{"compound": "cristobalite-type BPO4", "system": "-1.5% biaxial strain parallel to (100)", "method": "PBEsol", "remark": "without LO-TO splitting", "top optical phonon [cm-1]": 1099}
{"compound": "AuGaO2", "space_group": "P63/mmc", "method": "PBEsol", "remark": "without LO-TO splitting", "top optical phonon [cm-1]": 694}
{"compound": "Ca2PBr", "space_group": "R-3m", "method": "PBEsol", "remark": "without LO-TO splitting", "top optical phonon [cm-1]": 265}
{"compound": "wurtzite GaP", "method": "PBEsol", "remark": "without LO-TO splitting", "top optical phonon [cm-1]": 366, "experimental value": "GaP (F-43m): highest zone-centre phonon 364.2 cm⁻¹ (far-infrared ellipsometry)"}